Computed values

Calculations on Y2NiGe6 (Cmmm) with r²SCAN yield a λ at the reflectance dip of 410 nm and a reflectance R(λ_dip) of 49 %.
With HSE, we obtain for Rh1 Si1 Ta1 (Pnma) a theoretical energy gap including spin-orbit interaction of 0.00 eV.
With HSE, we obtain for C6H10NO5P (P-1) a theoretical minimum direct band gap of 4.95 eV and a theoretical energy gap including spin-orbit interaction of 4.85 eV.
With r²SCAN, we obtain for Cu2 Ga1 Ge1 Y1 (P4/nmm) a formation energy from the elements of -0.6 eV per atom.
With r²SCAN shifted to the HSE06 gap, we obtain for Gd2CuO4 (gadolinium cuprate) (Cmce) a refractive index in the long-wavelength limit of 2.25, a high-frequency relative permittivity of 5.08, a refractive index at 589 nm of 2.41, a birefringence Δn at long wavelengths of 0.409, a Δn at 589 nm of 0.587 and an Abbe coefficient of 8.1. Experimentally, Gd2CuO4 (I4/mmm) has an electronic permittivity of 5.9 (single crystal, in the basal plane, 300 K, infrared reflectance).
Calculations on Ga5 Nb1 Ti6 (Immm) with r²SCAN (remark: elastically unstable) yield a single-crystal elastic constant C44 of 71.9 GPa, a single-crystal elastic constant C55 of -12.3 GPa and a single-crystal elastic constant C66 of 82.7 GPa.
Calculations on Br6 Ce1 K1 Li2 (R3) with r²SCAN+U yield a centroid of the occupied Br 4p PDOS (E_VBM = 0) of -2.20 eV.
With r²SCAN, we obtain for Fe2VAl (Fm-3m) an average partial charge on iron by Bader partitioning of -1.51 e, an average partial charge on vanadium by Bader partitioning of 1.01 e and an average partial charge on aluminum by Bader partitioning of 2.00 e.
Calculations on Cu1 Fe1 O7 V2 (C2) with r²SCAN+U yield an average partial charge on copper by Bader partitioning of 0.98 e, an average partial charge on iron by Bader partitioning of 1.99 e, an average partial charge on vanadium by Bader partitioning of 2.29 e and an average partial charge on oxygen by Bader partitioning of -1.08 e.
Calculations on Mn2 S8 Zr3 (C2/m) with r²SCAN yield a DOS effective mass md* of the conduction band of 1.5 m0, a conduction band effective density of states Nc at room temperature of 4.7e+19 per cm³, an energy distance to the next-lowest conduction band with the same spin orientation of 0.14 eV, an effective mass of a hole (m*h) of 2.0 m0, a density of states effective mass of holes of 3.2 m0 and an effective density of states at the valence band edge at room temperature of 1.4e+20 per cm³.
With r²SCAN, we obtain for Pd2 Sc1 Zn1 (I4/mmm) an orbital-resolved DOS at EF for Sc 3d (eV⁻¹ per Sc atom) of 0.71, an orbital-resolved DOS at EF for Pd 4d (eV⁻¹ per Pd atom) of 0.095 and an orbital-resolved DOS at EF for Zn 3d (eV⁻¹ per Zn atom) of 0.007.
Calculations on As4 Mn3 Ni1 (P2/m) with r²SCAN yield an orbital-resolved DOS at EF for Mn 3d (eV⁻¹ per Mn atom) of 0.61, an orbital-resolved DOS at EF for Ni 3d (eV⁻¹ per Ni atom) of 0.84, an orbital-resolved DOS at EF for As 4s (eV⁻¹ per As atom) of 0.056 and an orbital-resolved DOS at EF for As 4p (eV⁻¹ per As atom) of 0.40.
With r²SCAN, we obtain for Al2 Ir2 Sc1 (P4/mbm) a volume-normalized absorption cross section of a small nanosphere in water (400–700 nm) of 18 μm²/μm³ and a volume-normalized absorption cross section of a small nanosphere in water (700–1350 nm) of 6.2 μm²/μm³.
With r²SCAN, we obtain for Ag1 C1 Zr3 (Cmcm) a theoretical electronic band gap of 0.0 eV.
With r²SCAN, we obtain for Ba1 Cu2 Ge1 S4 (I-42m) a Ge 4p electron count per atom (filled states) of 2.2, a S 3p electron count per atom (filled states) of 4.9 and a centroid of the occupied S 3p PDOS (E_VBM = 0) of -3.77 eV.
Calculations on Cr1 Ir5 P1 (P4/mmm) with r²SCAN yield a Cr 3d electron count per atom (filled states) of 5.0, a mean energy of the filled chromium 3d states measured from the Fermi level of -2.65 eV, an Ir 5d electron count per atom (filled states) of 7.9, a mean energy of the filled iridium 5d states measured from the Fermi level of -3.61 eV, a P 3p electron count per atom (filled states) of 3.5 and a mean energy of the filled phosphorus 3p states measured from the Fermi level of -6.56 eV.